First-principles data

ScZnAl in No. 194 by r2SCAN -> volume 17.7 Å³/atom
Fe₂Ir in No. 63 by r2SCAN -> volume 13.0 Å³/atom
Zr4BN3 in P63/mmc by r2SCAN -> volume 12.9 Å³/atom
tetragonal dimanganese antimonide by r2SCAN -> volume 18.9 Å³/atom [observed: volume = 18.17 Å³/atom (diffraction)]
ErHf₂Sn in No. 63 by r2SCAN -> volume 24.8 Å³/atom
rubidium cyanamide in No. 12 by r2SCAN -> volume 20.7 Å³/atom
InAlTeS₂ in No. 36 by HSE06+D3 -> volume 24.3 Å³/atom
KCu₂VS₄ in No. 40 by r2SCAN -> volume 22.1 Å³/atom
Hf₂ZnAl₃ in No. 166 by r2SCAN -> volume 16.7 Å³/atom
Ti₂SiC MAX phase by r2SCAN -> volume 12.9 Å³/atom
calcium iron arsenide in No. 139 by r2SCAN -> volume 18.6 Å³/atom
HfSe in No. 187 by r2SCAN+rVV10 -> volume 19.1 Å³/atom
BeGeN2 in Pna21 by r2SCAN -> volume 9.2 Å³/atom
NiCuAl in Cmcm by r2SCAN -> volume 11.7 Å³/atom
SrGd₂O₄ in No. 62 by r2SCAN -> volume 15.1 Å³/atom [observed: volume = 15.12 Å³/atom (diffraction)]
YScO2(O2) in Cm by r2SCAN -> volume 11.7 Å³/atom
SrZn₂O₃ in No. 36 by r2SCAN -> volume 14.2 Å³/atom
Cd₂ZnTe₂Se in No. 36 by HSE06+D3 -> volume 29.3 Å³/atom
CuGa₂AsSe₂ in No. 119 by r2SCAN+rVV10 -> volume 21.9 Å³/atom
CuPS in No. 62 by r2SCAN -> volume 17.3 Å³/atom
langasite-type barium tantalum gallium silicate by r2SCAN -> volume 14.3 Å³/atom [observed: volume = 14.17 Å³/atom (298 K, diffraction)]
Lu4Zr3O12 in P-1 by r2SCAN -> volume 12.8 Å³/atom
ThFe₄Al₈ in No. 139 by r2SCAN -> volume 15.0 Å³/atom
ScRu2Si2 in I4/mmm by r2SCAN -> volume 15.7 Å³/atom
La₂Cu₆P₅ in No. 139 by r2SCAN -> volume 16.3 Å³/atom
NbCuSi in No. 129 by r2SCAN -> volume 13.9 Å³/atom
NaNiSn in No. 62 by r2SCAN -> volume 19.3 Å³/atom
P2Cl4 in P21/c by rev-vdW-DF2 -> volume 26.9 Å³/atom
Ti₂GaC MAX phase in No. 194 by r2SCAN -> volume 13.6 Å³/atom
Y₅Ge₆ in No. 65 by r2SCAN -> volume 22.3 Å³/atom
Pb7SnTe8 in Fm-3m by r2SCAN+rVV10 -> volume 33.9 Å³/atom
strontium hafnium oxide in No. 167 by r2SCAN0 -> volume 13.6 Å³/atom